Simulation summary

| formula | symmetry | case | functional | remark | result | lab value |
|---|---|---|---|---|---|---|
| Cu2HgSiTe2S2 | Fmm2 | - | vdW-DF2 | - | formation energy from the elements -0.2 eV per atom | - |
| tetragonal Zr4NbGa3 | No. 140 | Ta dopant on a Zr site, 6.25% Ta | r2SCAN | - | unit-cell edge length a 10.74 Å; c 5.285 Å; average bond length at the dopant site (15 nearest neighbors) 3.141 Å; relative change in volume per atom -0.953 % | - |
| trigonal Nb2C | No. 164 | Bi dopant on a Nb site, 1 in 18 | r2SCAN | - | unit-cell edge length a 3.135 Å; c 5.064 Å; average bond length at the dopant site (3 nearest neighbors) 2.581 Å; relative change in volume per atom 1.800 % | - |
| tetragonal NbPdZn2 | No. 123 | - | PET-MAD-S 1.6 (machine-learned potential) | - | compression modulus 137 GPa | - |
| cubic Ti3Sn | No. 221 | Nb dopant on a Sn site, 1 in 8 | PBEsol | - | N(E) within ~0.4 eV of EF 1.339 states/eV per atom | - |
| tetragonal Mg4LaIr2 (001) surface | No. 136 | 10.0 Å film | PBEsol | - | vacuum work function 3.7 eV | - |
| rhombohedral Ti6Zn7 | No. 166 | - | MACE-MPA-0 (machine-learned potential) | - | atomic volume 16 Å³/atom | - |
| monoclinic LaZnC | No. 12 | - | PBEsol | - | N(E) within ~0.4 eV of EF 0.686 states/eV per atom | - |
| hexagonal Y2IrGa3 (10-10) surface | No. 194 | 9.4 Å film | PBEsol | - | vacuum work function 3.1 eV | - |
| tetragonal TiRh | - | - | SG4 | - | atomic volume 14 Å³/atom | volume = 14.95 Å³/atom (diffraction) |
| rhombohedral Nb2CSb | No. 166 | - | r2SCAN | - | N(E) within ~0.2 eV of EF 0.660 states/eV per atom; Fermi velocity averaged over the Fermi surface 4.312 10⁵ m/s | - |
| orthorhombic ZrPdSn | No. 62 | - | MACE-MPA-0 (machine-learned potential) | doubtful: it relaxed to a cell whose proportions differ from the given one's by over 8% | formation energy from the elements -0.7 eV per atom | - |